DFT results

compound	symmetry	system	theory	volume [Å³ per atom]	measured
Rb4Na2AsP	P-6m2	-	DFT-r2SCAN	34.9	-
rhombohedral RhAl3S6	R-3, no. 148	ε_[0001] = -0.8%, uniaxial	PET-OMat-S (machine-learned potential)	17.8	-
monoclinic BaSr5SPo3Te2	Cm, no. 8	-	DFT-PBEsol	36.4	-
trigonal TiMoGeC3	P3m1, no. 156	-	DFT-PBEsol	12.5	-
tetragonal LaAgSi	I-4m2, no. 119	-	vdW-DF2	25.9	-
tetragonal AlNbO4	I-4m2, no. 119	relaxed from the Imm2 structure	DFT-PBEsol	11.4	-
tetragonal MgVGe	P4/nmm, no. 129	-	DFT-r2SCAN	16.6	-
orthorhombic FrNiH	Cmcm, no. 63	-	DFT-HSE06	24.5	-
cubic Mg6Ga2N	Fm-3m, no. 225	-	AM05	17.6	-
Sn6Si3Ge	R3m	at 3 GPa	DFT-PBEsol	27.4	-
cubic Li2PdSb	F-43m, no. 216	-	DFT-r2SCAN	16.0	-
orthorhombic Lu3TaO7	C2221, no. 20	-	DFT-PBEsol	12.6	-
tetragonal SrAl2Te4	P4/nbm, no. 125	-	PET-OMAD-S (machine-learned potential)	31.9	-
hexagonal AuAg	P-6m2, no. 187	-	TPSS	17.3	-
rhombohedral La2SnN	R-3m, no. 166	-	r2SCAN+D3(BJ)	24.9	-
orthorhombic InGa2PAs2	Imm2, no. 44	-	DFT (LDA)	23.1	-
trigonal CaTlO6Cl	P312, no. 149	-	DFT-PBEsol	12.6	-
tetragonal KCaBN2	I-4m2, no. 119	-	DFT-PBEsol	20.2	-
CuPt-ordered Ga2AsP	-	-	DFT-PBEsol	21.4	-
trigonal CsLi5Bi2	P3m1, no. 156	-	DFT-r2SCAN	28.9	-
NbRhSn half-Heusler	-	-	vdW-DF-cx	19.5	volume 19.21 Å³/atom (diffraction)
monoclinic In2PSb	C2/m, no. 12	-	DFT-PBEsol	23.8	-
MgCu2SiS2Te2	C2	-	WC	22.4	-
rhombohedral Rb2PbSe2O8	R-3m, no. 166	-	DFT-PBEsol	16.2	-
B2 CoFe	-	(111) in-plane biaxial strain of -1%	DFT-HSE06	11.6	unstrained CoFe (Pm-3m): volume 11.66 Å³/atom (diffraction)
delafossite AgInO2	-	(11-20) in-plane biaxial strain of +0.8%	DFT-r2SCAN	14.9	unstrained AgInO2 (R-3m): volume 14.63 Å³/atom (diffraction)
orthorhombic AgAl	Pmma, no. 51	-	DFT (LDA)	15.7	AgAl (R-3m): volume 17.18 Å³/atom (diffraction)
monoclinic In2BNP2	Cm, no. 8	-	SCAN+rVV10	16.9	-
orthorhombic Pb4GeSn3	Cmm2, no. 35	ε_[001] = +1.2%, uniaxial	r2SCAN+SOC	37.0	-
trigonal Ti4PtS5Se5	P3m1, no. 156	-	rVV10	21.1	-
tetragonal Cs2PbBr3I	I4mm, no. 107	-	DFT-PBEsol	44.9	-
cubic LaAlF6	Fm-3m, no. 225	-	DFT-PBEsol	17.6	-